Computed values

crystal & symmetry & case & experimental value & theory & remark & result \\
\hline
B2 Co1 Ir1 Sr1 & #119 & - & - & r²SCAN & - & volume 15.1 Å³ per atom \\
GaAl4As3Sb2 & R3m & - & - & r²SCAN & - & volume 25.3 Å³ per atom \\
Ga2 Y1 Zn2 & #139 & - & - & N12 & - & density of states within about 0.2 eV of the Fermi level 0.244 states/eV per atom \\
F6 Li1 Ta1 & #225 & - & - & HSE06 & - & calculated band gap 8.40 eV \\
Al3 As4 Ga5 Sb4 & #38 & -3% uniaxial deformation along [100] & - & mBEEF & - & calculated smallest direct gap 0.445 eV \\
SnBi4S7 & P-3m1 & - & - & r2SCAN+rVV10 & - & formation energy -0.49 eV per atom \\
Ge2 Si3 Sn1 & #156 & -0.8% uniaxial deformation along [0001] & - & HSE06 & - & volume 23.0 Å³ per atom \\
Al1 Ca2 Rh3 & #166 & - & - & PBEsol & - & bulk modulus 118 GPa \\
B2 S6 Si1 Sr1 & #1 & - & - & MACE-MPA-0 (machine-learned potential) & - & lowest optical phonon at the zone centre (negative if imaginary) 70.50 cm⁻¹ \\
Mg3Ca & Fm-3m & - & - & r2SCAN-L & - & density of states within about 0.2 eV of the Fermi level 0.556 states/eV per atom; mean Fermi velocity 6.287 10⁵ m/s \\
V2WMo & Fm-3m & at 3 GPa & - & PBEsol & - & volume 13.9 Å³ per atom \\
Cu5AuIn2 & I4/mmm & on the lattice of Pd5AuIn2 & - & optB88-vdW & - & density of states within about 0.2 eV of the Fermi level 0.325 states/eV per atom \\
Heusler FeCo2Ge & Fm-3m & - & - & PBEsol & - & density of states within about 0.2 eV of the Fermi level 1.189 states/eV per atom; mean Fermi velocity 2.059 10⁵ m/s; spin polarisation near the Fermi level -68.16 %; largest spin moment on one atom 2.792 μB \\
Ba2CuAuO4 & P4/mmm & - & - & SevenNet-0 (machine-learned potential) & - & elastic constant C44 15.09 GPa; Poisson's ratio (Hill average) 0.322; longitudinal speed of sound in a polycrystal 3.878 km/s; transverse speed of sound in a polycrystal 1.989 km/s; elastic Debye temperature 253.4 K \\
Mg2 O8 Pb1 Sn1 Zn2 & #12 & - & - & LDA & - & electron effective mass 0.23 electron masses \\
Mg2 Si2 Y1 & #123 & biaxially strained by +0.8% in the (001) plane & - & HSE06 & - & density of states within about 0.2 eV of the Fermi level 0.261 states/eV per atom; energy relative to the unstrained cell 1.374 meV/atom; mean in-plane stress, positive in tension 1.380 GPa \\
Al1 Mo1 Ni1 W1 & #216 & - & - & PBEsol & without LO-TO splitting & highest zone-center phonon 314 cm⁻¹ \\
O2 Te1 & #43 & - & O2 Te1 (alpha-O2 Te1 (paratellurite), P41212): smallest direct gap = 3.79 eV (powder, diffuse reflectance spectroscopy) & DD-r2SCANH+SOC & - & calculated smallest direct gap 5.869 eV \\
K2LiAlH6 & Fm-3m & at 3 GPa & - & PBEsol & - & lowest optical phonon at the zone centre (negative if imaginary) 172.3 cm⁻¹; mean electronic relative permittivity 3.775; long-wavelength refractive index (mean over directions) 1.943; birefringence (extraordinary less ordinary index) 0.000 \\
CaLa2AuAl3Ge2 & Amm2 & - & - & PET-OMat-S (machine-learned potential) & - & lowest optical phonon at the zone centre (negative if imaginary) 68.61 cm⁻¹ \\
As1 O3 Y1 & #160 & lattice fixed to that of InAsO$_{3}$ & - & LDA & - & calculated smallest direct gap 4.264 eV \\
Mo5 Nb2 Ti1 & #139 & - & - & PET-OMAD-S (machine-learned potential) & - & shear modulus (Hill average) 58.33 GPa; Young's modulus (Hill average) 160.0 GPa; elastic constant C11 329.5 GPa; elastic constant C12 147.3 GPa; elastic constant C13 146.7 GPa; elastic constant C33 330.8 GPa \\
As3 Ga2 In2 P1 & #160 & - & - & LDA & - & lowest optical phonon at the zone centre (negative if imaginary) 38.24 cm⁻¹ \\
Ti2Pt & I4/mmm & - & - & RPA@r2SCAN & - & formation energy -0.72 eV per atom \\